- Li$_{11}$Ti$_{5}$O$_{16}$ (No. 2): r2SCAN bulk modulus B 113 GPa
- K3SbO (P-1), (01-1) surface: r2SCAN+rVV10 (remark: perhaps lowered by a distortion) surface energy σ 0.42 J/m^2
- Sr2CdS3 (P-3m1): r2SCAN+rVV10 E$_{form}$ -1.88 eV per atom
- AgMgIn2V3O12 (C2/c), (110) surface: PBEsol surface energy σ 0.51 J/m^2
- Ag7Au2 (P-31m), (2-1-12) surface: r2SCAN surface energy σ 1.02 J/m^2
- SrZn15S16 (P21): r2SCANh E$_{form}$ -1.08 eV per atom
- Ag$_{7}$In$_{24}$GeBAs$_{16}$Se$_{15}$ (No. 8): HSEsol calculated bandgap energy 0.00 eV
- (0001)-oriented HoScB$_{4}$ surface (No. 191): r2SCAN surface energy σ 2.84 J/m^2
- Sr$_{4}$SnTeSe (No. 24): HSE06 calculated minimum direct band gap 1.11 eV, calculated band-gap energy (incl. SOC) 1.03 eV
- (110)-oriented NiScAlO$_{4}$ surface (No. 91): r2SCAN+U (remark: may be polar) surface energy σ 2.35 J/m^2
- NaLiMgSnSe$_{4}$ (No. 82): r2SCAN+rVV10 E$_{form}$ -1.07 eV per atom
- Rb$_{2}$PdH$_{4}$ (No. 136): r2SCAN shear modulus μ 7 GPa, Young's modulus E 17 GPa
- La$_{2}$Ru$_{3}$Ge$_{5}$ (No. 72): r2SCAN E$_{form}$ -0.68 eV per atom
- tin(IV) dichloride difluoride (No. 88): r2SCAN total magnetic moment per atom 0.00 μ_B/atom
- CuNb$_{8}$Si$_{2}$S$_{16}$F$_{6}$ (No. 160): vdW-DF3-opt2 layer exfoliation energy 8.3 meV Å⁻²
- Sr$_{3}$LaAlNb$_{4}$SiO$_{14}$ (No. 4): HSE06 calculated minimum direct band gap 2.42 eV
- bismuthyl nitrate (No. 2): optB86b-vdW cell volume per atom 13.9 Å³ per atom
- NaMgAs (No. 129): r2SCAN cell volume per atom 22.9 Å³ per atom; vs measured: volume 23.18 Å³/atom (diffraction)
- Na$_{4}$GeNb$_{2}$TeO$_{12}$ (No. 12): r2SCAN cell volume per atom 13.2 Å³ per atom
- ZnN$_{4}$H$_{8}$Cl$_{2}$ (No. 12): r2SCAN+rVV10 crystallographic density D$_{x}$ 2.42 g/cm^3, energy above the convex hull of competing phases 150 meV/atom, E$_{coh}$ 3.30 eV per atom
- Ba3PO2N2H (Pnma): HSE06 calculated bandgap energy 3.53 eV
- Ga3AlSbAs3 (P3m1): r2SCAN+rVV10 bulk modulus B 69 GPa
- Ti$_{2}$FePd (No. 225): r2SCAN shear modulus μ 49 GPa, Young's modulus E 132 GPa
- CsGaSe$_{2}$-mC64: r2SCAN+rVV10 bulk modulus B 28 GPa